Within r²SCAN, Sr2ScNbO6 in P21/c is found to have a shear modulus of 89 GPa and a Young's modulus of 226 GPa.
perovskite lanthanum lutetium oxide was studied in r²SCAN, where its shear modulus equals 75 GPa and its Young's modulus equals 193 GPa.
Within r²SCAN, Ca2 Cu1 Ni2 in Immm, orthorhombic is found to have a shear modulus of 32 GPa and a Young's modulus of 84 GPa.
Within r²SCAN, Cu1 Ge1 Ta1 in Pnma, orthorhombic is found to have a shear modulus of 83 GPa and a Young's modulus of 218 GPa.
Ag3 Li1 O4 in P1̄, triclinic was studied in r²SCAN, where its shear modulus equals 15 GPa and its Young's modulus equals 42 GPa.
Within r²SCAN, S3 Sc4 in Cmmm, orthorhombic is found to have a shear modulus of 54 GPa and a Young's modulus of 136 GPa.
Co4 In1 O8 in F4̄3m, cubic was studied in r2SCAN+U, where its shear modulus equals 57 GPa and its Young's modulus equals 154 GPa.
Co2 Fe2 Ge1 in R3̄m, rhombohedral was studied in r²SCAN, where its shear modulus equals 89 GPa and its Young's modulus equals 230 GPa.
PZT 50/50 in P4mm, tetragonal was studied in r2SCAN+rVV10, where its shear modulus equals 53 GPa and its Young's modulus equals 139 GPa. In experiments on PbZr0.5Ti0.5O3 (alloy), the shear modulus is 30 GPa (ceramic, sample possibly porous).
Within r²SCAN, hexagonal TbPdAl is found to have a shear modulus of 35 GPa and a Young's modulus of 95 GPa.
Nb2O2(SO4)3 in Pna21 was studied in r2SCAN+rVV10, where its shear modulus equals 26 GPa and its Young's modulus equals 66 GPa.
Within r2SCAN+rVV10, Bi1 Rh1 Sr1 in Pnma, orthorhombic is found to have a shear modulus of 26 GPa and a Young's modulus of 68 GPa.
Within r2SCAN+rVV10, orthorhombic BVO is found to have a shear modulus of 40 GPa and a Young's modulus of 106 GPa.
Within r²SCAN, Ca2Ni3Si5 in Ibam is found to have a shear modulus of 62 GPa and a Young's modulus of 159 GPa.
Mg1 Ni2 Y2 in P4/mbm, tetragonal was studied in r²SCAN, where its shear modulus equals 29 GPa and its Young's modulus equals 76 GPa.
Within r²SCAN, Pd1 Ti2 W1 in Fm3̄m, cubic is found to have a shear modulus of 83 GPa and a Young's modulus of 218 GPa.
Sr3Pd2P3 in P-62m was studied in r²SCAN, where its shear modulus equals 26 GPa and its Young's modulus equals 68 GPa.
Within r²SCAN, Cu2 In1 Sc2 in P4/mbm, tetragonal is found to have a shear modulus of 47 GPa and a Young's modulus of 120 GPa.
Within r²SCAN, B1 Bi2 O5 in Cmc2₁, orthorhombic is found to have a shear modulus of 45 GPa and a Young's modulus of 115 GPa.
Within r²SCAN, BaPdAs in P213 is found to have a shear modulus of 20 GPa and a Young's modulus of 54 GPa.
Within r2SCAN+U, copper monofluorophosphate in P1̄, triclinic is found to have a shear modulus of 18 GPa and a Young's modulus of 47 GPa.
C1 N1 Ti2 in P4/mmm, tetragonal was studied in r²SCAN, where its shear modulus equals 214 GPa and its Young's modulus equals 513 GPa. As measured, C1 N1 Ti2 (alloy, Fm-3m) has a Young's modulus of 430 GPa (sound velocity).
Within r2SCAN+rVV10, As4 Au1 Sn5 in I4/mmm, tetragonal is found to have a shear modulus of 34 GPa and a Young's modulus of 88 GPa.
Within r²SCAN, Co1 Si3 Zr3 in C2/m, monoclinic is found to have a shear modulus of 103 GPa and a Young's modulus of 253 GPa.
Within r²SCAN, ordered Ga₀.₅Al₀.₅N in Pna2₁, orthorhombic is found to have a shear modulus of 123 GPa and a Young's modulus of 307 GPa.
Within r²SCAN, Bi1 Mg2 O4 in Fd3̄m, cubic is found to have a shear modulus of 44 GPa and a Young's modulus of 119 GPa.
Within r2SCAN+rVV10, O4 Sc1 Sr1 Y1 in Pnma, orthorhombic is found to have a shear modulus of 77 GPa and a Young's modulus of 195 GPa.
lanthanum dititanate in C2/m, monoclinic was studied in r²SCAN, where its shear modulus equals 26 GPa and its Young's modulus equals 70 GPa.
Within r²SCAN, Be3 Co1 Mo2 in P6₃/mmc, hexagonal is found to have a shear modulus of 144 GPa and a Young's modulus of 352 GPa.
Within r2SCAN+rVV10, calcium metasilicate-walstromite is found to have a shear modulus of 46 GPa and a Young's modulus of 117 GPa.
Within r²SCAN, ZrNi6Si6 in P6/mmm is found to have a shear modulus of 91 GPa and a Young's modulus of 237 GPa.
Ca5 O6 Sr1 in C2/m, monoclinic was studied in r2SCAN+rVV10, where its shear modulus equals 78 GPa and its Young's modulus equals 191 GPa.